[r²SCAN] Ba3Ca2Si2N6 (C2/c): theoretical E_gap = 1.98 eV
[HSE] orthorhombic silicon diarsenide: theoretical E_gap = 1.54 eV
[HSE06+D3] La2S3 (Pnma): theoretical E_gap = 1.61 eV; vs measured: La2S3 (phase not stated): band gap 2.77 eV
[HSE] AgIn2AsTe2 (I-4m2, #119): theoretical E_gap = 0.47 eV
[HSE] MgHgCd2Se4 (I-42m, #121): theoretical E_gap = 1.61 eV
[DD-r2SCANH with spin-orbit coupling] β-NaFeO2-type cadmium germanium nitride: theoretical E_gap = 2.56 eV
[r2SCAN+U] zircon-type yttrium chromate(V): theoretical E_gap = 0.39 eV
[DD-r2SCANH with spin-orbit coupling] KZn4P3 (R-3m, #166): theoretical E_gap = 1.28 eV
[HSE] BaFeF4 (Cmc21, #36): theoretical E_gap = 3.92 eV
[DD-r2SCANH with spin-orbit coupling] Zn4Te3S (P-43m): theoretical E_gap = 2.06 eV
[PBE0] Sr3CaHf4O12 (Pm, #6): theoretical E_gap = 6.66 eV
[HSE] MgScAlO4 (R3m, #160): theoretical E_gap = 6.15 eV
[r2SCANh] Sr3CaO4 (Pm-3m, #221): theoretical E_gap = 4.66 eV
[GW (G₀W₀@r2SCAN)] Mg2InSbN4 (Pmn21, #31), start: r²SCAN: theoretical E_gap = 2.52 eV
[HSE] ScSbSe (P4/nmm, #129): theoretical E_gap = 0.00 eV
[r²SCAN] Zr4AlSnC2 (P-6m2): theoretical E_gap = 0.00 eV
[r²SCAN] Nb8V (I4/mmm): theoretical E_gap = 0.00 eV
[HSE] HfSe3 (P21/m): theoretical E_gap = 0.94 eV; vs measured: optical gap 1.02 eV (ZrSe3 type, diffuse reflectance spectroscopy)
[HSE] Ba4PtO6 (R-3c, #167): theoretical E_gap = 3.39 eV
[DD-RSH-CAM with spin-orbit coupling] Zn2(BO3)(OH) (P21, #4): theoretical E_gap = 7.66 eV; vs measured: band gap 5.33 eV (powder, 295 K, diffuse reflectance)
[r2SCAN+rVV10] Ta2VSe6 (C2/m, #12): theoretical E_gap = 0.00 eV
[HSE] zinc telluride (ZnTe): theoretical E_gap = 2.30 eV; vs measured: band gap 2.25 eV (sphalerite, at Γ)
[evGW0] strontium zinc oxide (SrZnO2) (Pnma, #62): theoretical E_gap = 4.78 eV; vs measured: SrZnO2 (Pnma): band gap 3.95 eV (nanostructure, optical absorption edge)
[HSE] MgZn3S4 (I-42m, #121): theoretical E_gap = 3.67 eV; vs measured: Zn0.75Mg0.25S (alloy, P63mc): band gap 3.95 eV (film, 300 K, optical transmission)
[DD-r2SCANH with spin-orbit coupling] La6WO12 (R-3, #148): theoretical E_gap = 5.25 eV
[HSE] K2MgGeTe4 (I-42m, #121): theoretical E_gap = 1.50 eV
[r²SCAN] Nb6Co16Ge7 (Fm-3m, #225): theoretical E_gap = 0.00 eV
[r2SCAN+U] Zn2V4O9 (P-1): theoretical E_gap = 0.16 eV
[HSE] Th2S3-type titanium(III) oxide: theoretical E_gap = 0.83 eV; vs measured: Ti2O3 (phase not stated): band gap 0.2 eV (semiconducting phase below 390 K)
[HSE] FeAsTe (P21/c): theoretical E_gap = 1.54 eV
[an optimally tuned hybrid with spin-orbit coupling] Zn2VN3 (Cmc21): theoretical E_gap = 2.17 eV; vs measured: Zn2VN3 (alloy, P63mc): band gap 2.15 eV (film, optical transmittance edge)
[r²SCAN] GaTiO3 (P-3, #147): theoretical E_gap = 2.00 eV